Simulation summary

formula & symmetry & case & observed & theory & remark & computed least direct gap [eV] \\
\hline
defect chalcopyrite ZnGa2S4 & I-4 & on the r2SCAN structure & - & HISS & - & 4.09 \\
rhombohedral antimony tritelluride & - & - & - & DFT (PBE) & - & 0.48 \\
InI & Cmcm & on the r2SCAN+rVV10 structure & - & r2SCAN0 & - & 2.42 \\
InNaSe$_2$ & R-3m & structure relaxed at the r²SCAN level & - & LAK & - & 2.02 \\
thallium bismuth ditelluride (TlBiTe$_2$) & R-3m & at the r2SCAN+rVV10 geometry & - & CAM-B3LYP & - & 2.66 \\
orthorhombic antimony(III) selenide & Pnma & at the r2SCAN+rVV10 geometry & smallest direct gap = 1.17 eV (orthorhombic, 298 K) & LAK & - & 1.33 \\
Hg$_3$Tl$_2$Se$_4$ & C2/c & at the r2SCAN+rVV10 geometry & optical gap = 1.57 eV (at an unstated temperature) & r2SCANh & - & 1.96 \\
2H-molybdenum(IV) selenide & - & at the r2SCAN+rVV10 geometry & smallest direct gap = 1.6 eV (2H) & G₀W₀@PBE & - & 1.73 \\
lanthanum oxide bromide (LaOBr) & P4/nmm & - & band gap = 5.35 eV (powder, diffuse reflectance) & rVV10 & - & 3.59 \\
VNa$_3$B$_6$O$_{13}$ & P2$_1$2$_1$2$_1$ & structure relaxed at the r²SCAN level & - & HSE06 with spin-orbit coupling & - & 5.17 \\
cubic cesium lead trichloride & Pm-3m & at the r2SCAN+rVV10 geometry & - & G₀W₀@HSE06 & - & 3.94 \\
tetragonal Na3SbS4 & P-421c & - & - & optB86b-vdW & - & 1.80 \\
niobium(V) fluoride (NbF$_5$) & C2/m & - & - & HSE06 hybrid DFT & it relaxed far from the starting structure & 7.19 \\
B1 potassium iodide & - & at the r2SCAN+rVV10 geometry & band gap = 6.0 eV (rocksalt) & HSE06 with spin-orbit coupling & - & 4.69 \\
BaPdI$_4$O$_{12}$ & P1 & - & band gap = 1.97 eV (UV-vis diffuse reflectance) & r2SCANh & - & 3.45 \\
BaGa4Se7 & Pc & - & band gap = 2.91 eV (80 K) & r2SCAN+rVV10 & - & 2.12 \\